According to MACE-MPA-0+D3(BJ) (machine-learned potential), a neutral V_Al center in Sc3AlN4 (space group C2/m, no. 12) (32-atom simulation cell, with respect to the elemental phases) has a ΔEf of 6.9 eV.
At the DFT (LDA) level, Bi2Sb2S3Se3 (space group Cm, no. 8) (remark: doubtful: the gap is so narrow that the bands may be inverted) shows a directional harmonic mean hole mass ⟨1/mh*⟩⁻¹ of 0.336 m₀.
According to DFT-PBEsol, the CuAl2-type Zr2Fe(101) surface (4.2 Å thick film) has a DOS within ~0.2 eV of EF of 1.252 states/eV per atom.
Experiment gives Ge (P43212) a volume of 20.45 Å³/atom (diffraction). According to MACE-MPA-0 (machine-learned potential), germanium-III has a volume per atom of 22 Å^3/atom.
According to DFT-PBEsol, a neutral V_Te center (next to 6 Ga) in a sheet of GeGa2Te4 (28-atom supercell) has a thickness excluding van der Waals radii of 10.45 Å, an average nearest-neighbor outward relaxation at the defect site of 0.153 Å and a largest displacement magnitude among host-lattice atoms of 0.290 Å.
At the HSE06@PBE level, the Ga2AlPAs2(010) surface (space group Imm2, no. 44) (12.0 Å thick film) shows a computed minimum direct energy gap of 2.129 eV.
At the PET-OMAD-S+D3(BJ) (machine-learned potential) level, Bi2Sb2STe2Se3 (space group Pm) shows a volume per atom of 27 Å^3/atom.
At the PET-OMat-S (machine-learned potential) level, a neutral Pd_i center in fcc palladium (27-atom simulation cell, with respect to the elemental phases) shows a ΔEf of 5.3 eV.
According to DFT-PBEsol, the HfZrH4(010) surface (space group C2/m, no. 12) (5.3 Å thick film) has a work function φ of 2.8 eV.
At the r2SCAN+D4 level, Sb4S3Te3 (space group Cm, no. 8) shows a directional harmonic mean hole mass ⟨1/mh*⟩⁻¹ of 0.134 m₀.
At the DFT-HSE06 level, O substituting for N (next to 6 Al) in ScAl3N4 (space group Pm-3m) (25% O) shows a computed widest DOS gap near the Fermi level EF of 1.730 eV and a computed HOMO-LUMO gap of 0.000 eV.
According to PW91, the In3PAsSb(010) surface (space group Imm2, no. 44) (8.7 Å thick film) (remark: doubtful: it includes the strain energy of another functional's geometry) has an E_surf of 0.4 J m⁻².
According to DFT (LDA), Ge3Si11 (space group R3m, no. 160) has a computed widest DOS gap near the Fermi level EF of 0.484 eV and a computed HOMO-LUMO gap of 0.484 eV.
At the DFT-PBE level, the LiAg3Cl4(100) surface (space group C2/m, no. 12) (12.8 Å thick film) shows a mean nearest-neighbor separation of 2.534 Å, a separation of the film's two opposite outermost atomic planes of 10.20 Å and a minimum interatomic distance of 2.419 Å.
According to DFT-r2SCAN, a neutral O_i center in Na2ThF6 (space group P-62m, no. 189) (27-atom supercell) has a largest displacement magnitude among host-lattice atoms of 0.939 Å.
According to RPBE, CdHgS2 (space group Pmn2_1, no. 31) has a computed band gap of 0.5 eV.
At the DFT-r2SCAN level, the (111) surface of Rh (space group Fm-3m) (6.6 Å film) shows a DOS within ~0.2 eV of EF of 1.590 states/eV per atom.
At the PBEsol+D3(BJ) level, the (11-20) surface of zinc silicon nitride (ZnSiN2) (space group R3m, no. 160) (7.7 Å thick film) shows an ionization potential of 5.6 eV.
According to DFT-PBEsol, the (11-20) surface of FePt (space group R-3m) (4.0 Å film) has a magnetization M of 1.7 Bohr magnetons per atom.
According to rev-vdW-DF2, a two-dimensional (2D) nanosheet of stannic oxide (SnO2) (space group P6_3mc, no. 186) (1-layer-thick film) has an average electron effective mass of 0.35 m₀.
At the DFT-HSE06 level, an Au_Zn center (site 1 of 2) in CdZn2In2O6 (space group R3m, no. 160) (1 out of 8) shows a computed HOMO-LUMO gap of 0.191 eV, a net μ_spin per cell of 1 μB and a maximum local spin moment of 0.455 μB.
As measured, CdS (P63mc) has an electron affinity of 4.8 eV (single crystal, photoemission). At the DFT-PBEsol level, the cubic cadmium(II) sulfide(110) surface (space group F-43m, no. 216) (10.4 Å thick film) shows an electron affinity (EA) of 4.4 eV.
At the DFT-HSE06 level, BiFeO2S (space group P4mm, no. 99) shows a computed widest DOS gap near the Fermi level EF of 2.461 eV, a computed HOMO-LUMO gap of 2.461 eV and a maximum local spin moment of 3.882 μB.
In experiments on SiC (F-43m), the formation enthalpy is -65.3 kJ/mol (cubic, beta, 298.15 K). According to DFT (LDA), 3C-carborundum (remark: doubtful: it includes the strain energy of another functional's geometry) has an E_form of -0.3 eV per atom.
According to DFT-PBEsol, a neutral V_Te center (site 5 of 5) in Bi2Sb2STe5 (space group P1, no. 1) (30-atom simulation cell, with respect to the elemental phases) (remark: doubtful) has a ΔEf of 1.2 eV.
In experiments on ZrC (Fm-3m), the mean surface energy is 0.9 J/m². According to DFT-PBEsol, the rock salt zirconium monocarbide(110) surface (space group Fm-3m, no. 225) (9.9 Å thick film) has an E_surf of 3.5 J m⁻².
In the lab, bulk ZnSe0.5Te0.5 (alloy, F-43m) shows a band gap of 2.3 eV. According to DFT-PBE, the Zn2SeTe(11-20) surface (space group R3m, no. 160) (4.2 Å thick film) has a computed band gap of 2.4 eV.
According to DFT-HSE06, the Al2PSb(11-20) surface (space group R3m, no. 160) (10.3 Å thick film) has a computed minimum direct energy gap of 1.411 eV.
According to DFT-PBEsol, the B2 YIr(110) surface (space group Pm-3m, no. 221) (19.1 Å thick film) has a work function φ of 3.8 eV.
According to PBE+D3, a Zn_Ga center (site 2 of 2) in Ga2AlP3 (space group P3m1, no. 156) (1 out of 8) (remark: doubtful: it includes the strain energy of another functional's geometry) has a ΔE_sub of 1.1 eV.
According to SevenNet-0 (machine-learned potential), La2LuAlO6 (space group C2/m, no. 12) (remark: doubtful: the cell and its end members may not have kept one structure) has an enthalpy of mixing ΔH_mix from the Imma end members LaAlO3 and LaLuO3 of 33.56 meV/atom.
At the DFT-r2SCAN level, Sn4GeCSi10 (space group Cm, no. 8) (remark: doubtful: it includes the strain energy of another functional's geometry) shows an E_form of 0.3 eV per atom.